Compound & Symmetry & System & Functional & Remark & Result & expt. \\
\hline
delafossite CuLaO2 & R-3m & - & rSCAN & - & calculated bandgap 2.69 eV & - \\
Cd2SnO4 & Pbam & +3.6% shear strain between [001] and [010] & r²SCAN & without LO-TO splitting & highest optical phonon frequency at Γ 612 cm⁻¹ & - \\
GaCuNiPd & I-4m2 & - & HSE & - & volume 12.7 A^3/atom & - \\
Cs2KCuF6 & Fm-3m & - & r²SCAN & - & magnetic moment 0.20 μB per atom & - \\
Zr2Si & I4/mcm & - & r²SCAN & without LO-TO splitting & highest optical phonon frequency at Γ 338 cm⁻¹ & - \\
In2Na2TeSe3 & C2 & - & GGA-PBEsol & - & E_f -0.71 eV atom⁻¹ & - \\
SrNbSbO6 & Cm & - & HSE06+BSE & - & exciton binding energy (lowest direct state) 1.080 eV; E_opt (first bright exciton) 3.664 eV; n_BSE(589 nm) 2.047 & - \\
Al3PtTa2 & P6_3/mmc & - & HSEsol+SOC & - & calculated bandgap 0.00 eV & - \\
molybdenum diphosphide & Cmc2_1 & - & HSE & - & DOS near E_F (about ±0.2 eV) 0.116 states/eV per atom & - \\
Fe2Pd7 & Fmmm & - & EAM (force field) & - & Hill-averaged shear modulus G_H 55.70 GPa; VRH-averaged elastic modulus E 152.5 GPa; Poisson's ratio (Voigt–Reuss–Hill average) 0.369; longitudinal sound speed in the polycrystalline material 4.892 km/s; v_t (polycrystal) 2.228 km/s; elastic-constant Debye temperature T_D 309.6 K & - \\
Ga3AuCa2 & Cm & uniaxial strain ε = -2.4% along [001] & r²SCAN+SOC & - & volume 20.7 A^3/atom & - \\
rhombohedral lanthanum iron oxide & - & - & vdW-DF-C09 & - & magnetic moment 0.70 μB per atom & LaFeO3 (orthorhombic perovskite, Pnma): saturation moment per atom 0.0088 μB (single crystal, in a saturating field, weak ferromagnetic moment of canted antiferromagnet) \\
LuZrTaO6 & P42nm & - & r²SCAN & - & static k value 31.6 & - \\
Ti2SnTe6 & P-31m & - & rev-vdW-DF2 & - & DOS near E_F (about ±0.2 eV) 0.662 states/eV per atom & - \\
Pd2PtMg & P4/mmm & -2% isotropic strain within the (001) plane & GGA-PBEsol & - & lowest optical-branch frequency at the BZ center (negative for an imaginary mode) 131.7 cm⁻¹ & - \\
Sn4PdPt & P4/mmm & - & PET-OMAD-S (machine-learned potential) & - & E_f -0.46 eV atom⁻¹ & - \\
GeF4 & I-43m & - & PBEsol+D3 & - & lowest optical-branch frequency at the BZ center (negative for an imaginary mode) 137.2 cm⁻¹ & - \\
Ba2ZnWO6 & Fm-3m & +3.6% biaxial strain in the (110) plane & DD-RSH-CAM & - & calculated direct gap E_g,dir 5.526 eV & - \\
skippenite (Bi2Se2Te) & - & applied [1-100]–[11-20] shear of +3.6% & PET-OMat-S+D3(BJ) (machine-learned potential) & without LO-TO splitting & highest optical phonon frequency at Γ 165 cm⁻¹ & unstrained Bi2Se2Te (rhombohedral tetradymite-type, R-3m): highest zone-centre phonon 159 cm⁻¹ (300 K, polarised micro-Raman) \\
ScLiSSe & Cc & - & HSE & - & highest phonon frequency at q = 0 for the cell used in the calculation 352.8 cm⁻¹ & - \\
Sc2CF2 & R-3m & - & optB88-vdW & - & CBM effective mass 0.70 m0 & - \\
Ni2Nb & Cmcm & - & LDA & doubtful: it includes the strain energy of another functional's geometry & E_f -0.25 eV atom⁻¹ & - \\
SnAg3KSe4 & P-43m & - & GAM & - & elastic stiffness coefficient c44 1.63 GPa; Poisson's ratio (Voigt–Reuss–Hill average) 0.428; longitudinal sound speed in the polycrystalline material 2.141 km/s; v_t (polycrystal) 0.759 km/s; elastic-constant Debye temperature T_D 77.96 K & - \\
NiPt2Ti & P4/mmm & - & GGA-PBEsol & - & E_f -0.81 eV atom⁻¹ & - \\